Computed values

Compound, Space group, Case, Functional, Remark, Result, expt.
Cl₆MgTi, No. 148, -, PBEsol, -, cell volume per atom 22.0 Å^3/atom, -
Co₅Ge₃, No. 65, "+2.4% biaxial strain in (010), no Poisson relaxation", PBEsol, doubtful, strain energy E_s 19.24 meV atom⁻¹, -
zincblende CdSe, No. 216, +0.8% (110) biaxial strain, HSE06, -, electron band mass 0.11 m0, "CdSe (F-43m): electron mass 0.119 m_e (film, doped, 10.5 nm, 4.2 K, cyclotron resonance)"
ordered Ta₀.₆₂₅Nb₀.₃₇₅, No. 123, -0.75% (001) biaxial strain, SevenNet-l3i5 (machine-learned potential), -, "strain energy E_s 1.073 meV atom⁻¹; average in-plane normal stress (+ tensile, − compressive) -1.252 GPa", -